1. monoclinic HfO2 (P21/c): WC theoretical min. direct gap 3.966 eV [observed: smallest direct gap 5.61 eV (monoclinic, powder, 300 K, diffuse reflectance)]
2. orthorhombic GeTiO2Se (Pmm2, orthorhombic): HSEsol theoretical min. direct gap 0.794 eV
3. monoclinic ordered Mg0.5Zn0.5O (Cm, monoclinic): PBEsol theoretical min. direct gap 1.760 eV [observed: Mg0.5Zn0.5O (alloy, P63mc): band gap 4.5 eV (film)]
4. monoclinic ordered CdS0.25Se0.75 (Cm, monoclinic): HSE06@PBE theoretical min. direct gap 1.536 eV
5. monoclinic ordered GeS0.25Se0.75 (Pm, monoclinic): GLLB-SC theoretical min. direct gap 1.636 eV
6. rhombohedral Li2NbBiO6 (R-3, rhombohedral): HSE06@PBE theoretical min. direct gap 3.231 eV
7. WMoO6 (P4mm): HSE06@PBE theoretical min. direct gap 1.820 eV
8. orthorhombic Pb4Zr2Sb2O13 (Imm2, orthorhombic), -3.6% uniaxial strain along [100]: PBEsol theoretical min. direct gap 2.014 eV
9. Rb2ZrWCl6 (P-3m1), on the lattice of Cs2ZrWCl6: HSE06@PBE theoretical min. direct gap 0.964 eV
10. CdHgBr4, sheet, +3.2% uniaxial strain in its plane, at right angles to a shortest lattice vector: PBE+D3(BJ) theoretical min. direct gap 2.088 eV
11. triclinic Ca4HfN4 (P-1, triclinic): PBEsol theoretical min. direct gap 1.329 eV
12. tetragonal LaYAl2O6 (P4/mmm, tetragonal), at 4.5 GPa: LDA theoretical min. direct gap 3.470 eV
13. Ca2ZrTiO6 (P4/mmm): HSE06 theoretical min. direct gap 3.566 eV
14. SnSiC2 (P-4m2), +1.6% uniaxial strain along [100]: GW (G₀W₀@PBE) theoretical min. direct gap 2.474 eV
15. cubic K2SiF6, +1% biaxial strain in the (001) plane: LDA theoretical min. direct gap 7.967 eV [observed: unstrained K2SiF6 (Fm-3m): optical gap 9.6 eV (powder, 7.3 K, exciton peak in synchrotron VUV luminescence excitation spectrum)]
16. GaS (R-3m), -3% uniaxial strain along [1-100], other dimensions held: r2SCAN theoretical min. direct gap 2.244 eV [observed: GaS (3-layer polytype, R-3m): band gap 2.55 eV (film, room-temperature photoluminescence)]
17. monoclinic ScInO3 (C2/m, monoclinic): PBE theoretical min. direct gap 3.066 eV
18. tetragonal CaCdF4 (P4/mmm, tetragonal), +1.6% biaxial strain in the (100) plane, other dimensions held: HSE06 theoretical min. direct gap 6.229 eV
19. β-MgCl2, +1% biaxial strain in the (0001) plane: GW (G₀W₀@PBE) theoretical min. direct gap 7.979 eV [observed: unstrained MgCl2 (R-3m): band gap 9.2 eV]
20. wurtzite ZnS (P63mc, hexagonal): PBEsol+D3(BJ) theoretical min. direct gap 2.087 eV [observed: band gap 3.91 eV (2H, 2 K, gap at Gamma)]
21. BaSrZr2O6 (P4/mmm), +1.6% uniaxial strain along [100]: HSE06@PBE theoretical min. direct gap 5.395 eV
22. hexagonal ordered ScIn0.5Al0.5O3 (P-6m2, hexagonal), on the lattice of Sc2YAlO6: PBEsol theoretical min. direct gap 2.569 eV
23. HfTi3O8 (P2), +2% uniaxial strain along [001]: GFN1-xTB (tight binding) theoretical min. direct gap 1.756 eV
24. monoclinic InGaO3 (Cm, monoclinic), +2% uniaxial strain along [010]: HSEsol theoretical min. direct gap 2.847 eV [observed: unstrained InGaO3 (β-Ga2O3 type, C2/m): band gap 3.3 eV (approximate)]